We ran MACE-MPA-0 (machine-learned potential) on a (100) slab of Ni3Sn in Pmmn (6.4-Å-thick slab) and found that its specific surface energy is 1.5 J/m2.
We ran DFT-r2SCAN on GaAlInP2As in Cm and found that its average distance from Al to its 4 nearest neighbors is 2.419 angstrom and its average distance from In to its 4 nearest neighbors is 2.552 angstrom.
We ran MACE-MPA-0 (machine-learned potential) on CaCu2Si2 in I4/mmm and found that its volume per atom is 17 Å3/atom. In experiments on it, the volume is 16.32 Å³/atom (diffraction).
We ran DFT-r2SCAN on Zr2Ni in I4/mcm and found that its volume per atom is 18 Å3/atom. Experiment gives Zr2Ni (I4/mcm) a volume of 18.32 Å³/atom (diffraction).